1. Ba5Ge2N6 (C2/c): HSE calculated bandgap 2.30 eV
2. ordered Mg0.5Cd0.5O (R-3m): G0W0 with spin-orbit coupling calculated bandgap 3.41 eV
3. Nd3TaO4Cl6 (P63/m): HSE (remark: 4f levels left out) calculated bandgap 5.10 eV
4. Bi3AuO6 (P2/m): HSE calculated bandgap 2.37 eV
5. Rb3AuPb4 (Pmmn): HSE calculated bandgap 0.67 eV
6. Y4Pt3 (I-43d): GGA-PBEsol calculated bandgap 0.00 eV
7. LiGe2N3 (Cmc21): r²SCAN+rVV10 calculated bandgap 3.48 eV [measured: band gap = 4.16 eV]
8. CuMg30AlO32 (P4/mmm): HSE calculated bandgap 3.57 eV